Ba$_{2}$NH (R-3m, #166)
functional: r2SCAN+rVV10
volume: 23.5 Å³ per atom
measured: volume = 23.97 Å³/atom (293 K, diffraction)

NiSiSe (Pca21)
functional: r2SCAN+rVV10
density: 6.02 g/cm³
energy above competing phases: 174 meV/atom
cohesive energy: 4.49 eV/atom

ordered Ba$_{0.5}$Sr$_{0.5}$B$_{2}$C$_{2}$ (I422, #97), temperature: 300
functional: Boltzmann equation in PET-OMAD (on a structure that the potential relaxed and DFT didn't)
free path beyond which half of the heat is carried at 300 K by the Boltzmann equation in a learned potential: 22.4 nm

Pb$_{2}$WO$_{5}$ (C2/c, #15)
functional: HSE06 hybrid DFT
theoretical band gap: 2.97 eV
measured: band gap = 3.4 eV (powder, UV/Vis reflectance edge)

AuPO4 (C2/c)
functional: r2SCAN+rVV10
theoretical Kane energy of the transition across the least direct gap: 0.00 eV

Cs$_{4}$MgIBr$_{5}$ (Cc, #9)
functional: r2SCAN meta-GGA
theoretical band gap: 4.30 eV

InSeCl (P2$_{1}$/m, #11)
functional: r2SCAN+rVV10
mean electron effective mass: 0.48 electron masses

GeTe$_{3}$I$_{2}$ (P-3m1, #164)
functional: optB86b-vdW
net magnetic moment: 0.00 μB per atom

K$_{2}$Na$_{2}$SrP$_{2}$ (R-3m, #166)
functional: r2SCAN+rVV10
theoretical Kane energy of the transition across the least direct gap: 3.56 eV

AcSbTe$_{3}$S (P4/nmm, #129)
functional: r2SCAN+rVV10
net magnetic moment: 0.00 μB per atom

CeCd$_{2}$O$_{2}$F$_{4}$ (P-3m1, #164)
functional: r2SCAN+rVV10
theoretical least direct gap: 2.17 eV

RbOH (Cmc2$_{1}$, #36)
functional: HSE06 hybrid DFT
theoretical least direct gap: 5.46 eV